Calculated properties

Formula	Symmetry	System	experimental value	Method	Calculated energy gap [eV]
ScInS2 (scandium indium sulfide)	R-3m	-1.5% biaxial strain in the (0001) plane	-	SCAN0	1.66
ZrMoN (zirconium molybdenum nitride)	P31m	-	-	HISS	0.00
L12 Mn3Ge	-	-	Mn3Ge (phase not stated): band gap 0 eV (a metal, no gap)	r2SCAN+rVV10	0.00
Ba2TiSnO6 (barium titanium tin oxide)	Fm-3m	at 6 GPa	-	CAM-B3LYP	8.04
La6P4TeSe	C2/m	-	-	r2SCAN+SOC	0.00
Li2AgPSe4	I-42m	-	-	LDA	1.09
BiSBr	P21/m	-0.8% biaxial strain in the (100) plane	unstrained BiSBr (Pnma): band gap 1.95 eV (experimental value quoted from Springer Materials)	DD-r2SCANH	2.55
TaVSn2 intermetallic	Imm2	-	-	HSEsol	0.00
LiScAuAl intermetallic	F-43m	-	-	HSE12s	0.47
Ga5NPAs3	Cm	-	-	evGW0@r2SCAN	0.83
Sr2In intermetallic	I4/mmm	-	-	HSE06	0.00
ZrTaFeAl3	R3m	-	-	HSE06	0.00